Computed values

At the r²SCAN level, Sr2ScO2(AsO4) in Cmc21 shows a V/N of 15.0 Å^3/atom.
At the r²SCAN+rVV10 level, orthorhombic Cs₂P₂S₆ in Immm, No. 71 shows a V/N of 29.4 Å^3/atom.
At the r²SCAN level, hexagonal In₃Tl₃Sr₂ in P-6m2, No. 187 shows a V/N of 29.5 Å^3/atom.
At the r²SCAN+rVV10 level, trigonal lithium zirconium nitride in P-3m1, No. 164 shows a V/N of 10.0 Å^3/atom.
At the r²SCAN level, orthorhombic ScYSi₂H₂ in Amm2, No. 38 shows a V/N of 13.8 Å^3/atom.
According to r²SCAN, orthorhombic Li₆GeSi₂O₉ in Cmc2₁, No. 36 has a V/N of 10.0 Å^3/atom.
According to r²SCAN, tetragonal Cu₂LaSb₂ in P4/nmm, No. 129 has a V/N of 21.9 Å^3/atom.
According to r²SCAN, tetragonal PdCa₂H₄ in I4/mmm, No. 139 has a V/N of 12.4 Å^3/atom.
According to LDA, SrGa in Pm-3m has a V/N of 26.8 Å^3/atom.
According to r²SCAN+rVV10, rhombohedral ordered Rb₀.₅Na₀.₅SnF₃ in R-3, No. 148 has a V/N of 19.1 Å^3/atom.
At the r²SCAN level, cubic TlRb₃F₆ in Fm-3m, No. 225 shows a V/N of 21.6 Å^3/atom. Measurements on TlRb3F6 (I4/mmm) find a volume of 20.11 Å³/atom (diffraction).
At the r²SCAN level, orthorhombic CsCaN₃Cl₂ in Pnma, No. 62 shows a V/N of 25.8 Å^3/atom.
At the rev-vdW-DF2 level, hexagonal zirconium trichloride in P6₃/mcm, No. 193 shows a V/N of 26.4 Å^3/atom. When ZrCl3 (C2/m) is measured, the volume is 40.84 Å³/atom (diffraction).
According to r²SCAN, tetragonal Bi₂CuLa in P4/nmm, No. 129 has a V/N of 26.9 Å^3/atom.
At the r²SCAN level, orthorhombic CaNaP in Amm2, No. 38 shows a V/N of 23.5 Å^3/atom.
At the r²SCAN level, tetragonal TiHfSi in P4/nmm, No. 129 shows a V/N of 17.2 Å^3/atom.
According to r²SCAN+rVV10, triclinic VCa₂N₃ in P-1, No. 2 has a V/N of 13.9 Å^3/atom. In experiments on VCa2N3 (C2/c), the volume is 14.09 Å³/atom (293 K, diffraction).
At the r²SCAN level, tetragonal HgLi₂Na₆ in I4/mmm, No. 139 shows a V/N of 30.4 Å^3/atom.
At the r²SCAN level, hexagonal scandium carbodiimide in P6₃22, No. 182 shows a V/N of 13.4 Å^3/atom.
At the PBE level, cubic Be₂RuTi in Fm-3m, No. 225 shows a V/N of 11.4 Å^3/atom.
At the r²SCAN+rVV10 level, trigonal ordered Zr₀.₅Ti₀.₅Te₂ in P-3m1, No. 164 shows a V/N of 29.0 Å^3/atom.
At the r²SCAN+rVV10 level, monoclinic KBr₂Cl in P2/m, No. 10 shows a V/N of 34.7 Å^3/atom.
According to r²SCAN, cubic ReW₃ in Pm-3n, No. 223 has a V/N of 15.8 Å^3/atom.
At the r²SCAN level, Bi4MgNb2O12 in Fmm2 shows a V/N of 14.0 Å^3/atom.
According to r²SCAN, 2H-lead iodide has a V/N of 45.2 Å^3/atom. Experimentally, PbI2 (P-3m1) has a volume of 41.79 Å³/atom (diffraction).
According to r²SCAN, Ba8Hf7TiO24 in Amm2 has a V/N of 14.4 Å^3/atom.
According to HSE06, orthorhombic SnZnRb₂ in Cmcm, No. 63 has a V/N of 40.4 Å^3/atom.
At the r²SCAN level, triclinic Mo₂KS₄ in P-1, No. 2 shows a V/N of 21.4 Å^3/atom.
According to r²SCAN, orthorhombic CuLa₂RbTeS₃ in Cmcm, No. 63 has a V/N of 29.3 Å^3/atom.
According to r²SCAN, TlCrGeS4 in P2/m has a V/N of 23.1 Å^3/atom.
According to r²SCAN, ScZr2C in P63/mmc has a V/N of 19.3 Å^3/atom.
At the r²SCAN level, In2Se3 in Cm shows a V/N of 34.4 Å^3/atom. Experiment gives In2Se3 (R-3m) a volume of 27.85 Å³/atom (diffraction).